[DFT (PBEsol)] B19 MoRh (Pmma): lowest optical phonon at the zone centre (negative if imaginary) = 82.05 cm⁻¹
[r2SCAN meta-GGA] BeAg2IBr3 (Cm): density = 4.517 g/cm³, mean distance to the nearest neighbour = 2.377 Å, lattice constant a = 8.733 Å, lattice constant b = 9.131 Å, lattice constant c = 6.806 Å, β of the conventional cell = 126.8 °
[r2SCAN meta-GGA] Ta3Nb2 (R-3m), on the lattice of Ta3Mo2: calculated band gap = 0.00 eV
[DFT (PBEsol)] Ba3P2 (P-3m1): bulk modulus = 37 GPa
[r2SCAN meta-GGA] ordered Ti0.5Zr0.5SnSb (P4mm): calculated band gap = 0.00 eV
[PET-OMat-S (machine-learned potential)] CoRu7 (Fm-3m): volume = 13.4 Å³/atom
[SevenNet-0 (machine-learned potential)] InAlZnO4 (R3m): formation energy = -2.07 eV/atom
[DFT (PBEsol)] Sr2HgGe (Fm-3m): bulk modulus = 38 GPa
[DFT (PBEsol)] zinc-blende gallium nitride: shear modulus (Hill average) = 106.9 GPa, Young's modulus (Hill average) = 269.7 GPa, elastic constant C11 = 271.2 GPa, elastic constant C12 = 147.0 GPa, elastic constant C44 = 153.8 GPa [lab value: C11 = 285 GPa (4.7 K, picosecond acoustics); GaN (F-43m): Young's modulus = 293 GPa (film, Berkovich nanoindentation), C12 = 149 GPa (film, 515 nm, 295 K, surface Brillouin scattering), C44 = 157.7 GPa (film, 515 nm, 295 K, surface Brillouin scattering); GaN (hexagonal, P63mc): shear modulus = 121 GPa (Voigt average of measured single-crystal stiffnesses)]
[PET-OMat-S (machine-learned potential)] V7Mo (I4/mmm): lowest optical phonon at the zone centre (negative if imaginary) = 133.1 cm⁻¹
[PET-MAD-S 1.6 (machine-learned potential)] RuPb2 (I4/mcm), pressure: 6 GPa: volume = 20.8 Å³/atom
[DFT (PBEsol)] Ag2RuBr6 (Fm-3m) (remark: not the ground state): volume = 25.5 Å³/atom